Calculated properties

ilmenite NaBiO₃ (R-3); r2SCAN meta-GGA; volume: 14.3 Å3/atom [measured: volume 14.31 Å³/atom (diffraction)]
tetragonal CuGeP₂(100) slab (I-42d); r2SCAN meta-GGA; vacuum work function: 4.87 eV
orthorhombic HfNF (Fddd); r2SCAN meta-GGA; volume: 12.4 Å3/atom
Fe3GaAlB3 (Pmma); r2SCAN meta-GGA; max. atomic moment: 1.61 μB; magnetisation μ0M: 0.00 T; absolute DOS spin polarization at EF: 0.0 %; energetic preference for ferromagnetism over the lowest-lying alternative ordering: -8 meV per magnetic atom
GaP doped with magnesium to 5×10¹⁶ cm⁻³ and strained by +0.6%; VASP (PBEsol); impurity ionization energy: 42.7 meV; root mean square (RMS) radius: 2.61 nm; temperature of free-carrier freeze-out: 142 K
InSe, doped with 10^17.45 cm⁻³ Cd, grown at 650 °C with anion share 0.8; our DFT code (r²SCAN); decimal logarithm of the hole number density per cubic centimetre: 17.33; acceptor level above the valence band maximum: 0.0587 eV; log10 dopant solubility [cm^-3]: 18.10; solute supersaturation Δμ: -0.151 eV
monoclinic barium tungsten sulfide (BaW₂S₇) (C2); r²SCAN+rVV10; volume: 33.0 Å3/atom
triclinic CsSb₂Se₄ (P-1); r²SCAN+rVV10; net magnetic moment μ: 0.00 μ_B/atom
CH3|Ge2|Cl at +1.2% strain with 6×10¹² holes per cm²; Quantum ESPRESSO (PBE, charged gate); energy-gap Stark shift: -19 meV
CuAuO2 (C2/m); r2SCAN meta-GGA; volume: 12.7 Å3/atom
Ru2ZrSn (Fm-3m); r2SCAN meta-GGA; net magnetic moment μ: 0.00 μ_B/atom
Ga₂In₂As₃P at a strain of +0.1%; DFT (PBEsol); mixing enthalpy ΔH_mix relative to the binaries: 36.4 meV per atom